First-principles data

r²SCAN predicts that Ti6SeO5 in P-62m, hexagonal (+1% biaxial strain parallel to (10-10)) has a volume of 11.0 Å³/atom.
PBEsol gives AlBN2 in P3m1, trigonal (+0.5% biaxial strain parallel to (0001)) a strain energy per atom of 0.676 meV atom⁻¹ and a mean in-plane stress σ∥ (positive = tensile) of 2.713 GPa.
HSE06+D3 gives CuCOBr in Pmn21, orthorhombic a theoretical Eg of 3.70 eV.
HSE06+D3(BJ) predicts that vulcanite CuTe (+3% biaxial strain parallel to (001)) has a theoretical Eg of 0.00 eV.
HSE06 gives GaCuS2 in Cc, monoclinic a theoretical Eg of 2.18 eV. When GaCuS2 (chalcopyrite, I-42d) is measured, the band gap is 2.44 eV.
r²SCAN predicts that SiGe4C in P3m1, trigonal has a frequency of the lowest Γ-point optical mode (negative values denote imaginary frequencies) of 69.88 cm-1.
HSE06 gives NiRuW2 in Pmm2, orthorhombic (uniaxial [001] strain of +2%) (remark: without LO-TO splitting) a highest phonon wavenumber at q = 0 (without LO–TO splitting) of 236 cm-1.
MS-B86bl predicts that spinel V2MgO4 (uniaxial [001] strain of -1.6%) (remark: not the ground state) has an average DOS within approximately ±0.4 eV of the Fermi level of 0.472 states/eV per atom, a spin polarization around the Fermi energy of 99.44 % and a highest spin moment of any atom of 1.862 Bohr magnetons. When V2MgO4 (Fd-3m) is measured, the ordered moment is 0.47 μB (for V, the component along c, at a low temperature, by neutron diffraction, on a single crystal).
r²SCAN predicts that LuYCsF7 in Amm2, orthorhombic (remark: without LO-TO splitting) has a highest phonon wavenumber at q = 0 (without LO–TO splitting) of 497 cm-1.
MS-PBEl predicts that ZnAuHfMg in F-43m, cubic has an average DOS within approximately ±0.2 eV of the Fermi level of 0.354 states/eV per atom and an average band velocity magnitude at EF of 6.977 10⁵ m/s.
PET-MAD-S 1.6 (machine-learned potential) predicts that ZrPdCu in I4mm (remark: without LO-TO splitting) has a highest phonon wavenumber at q = 0 (without LO–TO splitting) of 202 cm-1.
PBEsol gives Ge9C in R3m, rhombohedral (uniaxial [0001] strain of -0.8%) (remark: without LO-TO splitting) a highest phonon wavenumber at q = 0 (without LO–TO splitting) of 626 cm-1.
r²SCAN-L gives Ca3Sn2PbTe6 in C2/m a hole effective mass (harmonic mean over directions) of 0.096 m₀ and a ΔE_mix vs. P4/mmm CaSnTe2 and P4/mmm CaPbTe2 of 0.538 meV atom⁻¹.
HSE06 gives ZnPb3Se2Te2 in R3m, rhombohedral a theoretical Eg^dir of 0.963 eV.
HSE06 predicts that In4ZnSb4S in R3m, rhombohedral has an E_form of -0.27 eV per atom.
TM predicts that NaK2Cl3 in I4/mmm has a volume of 27.7 Å³/atom.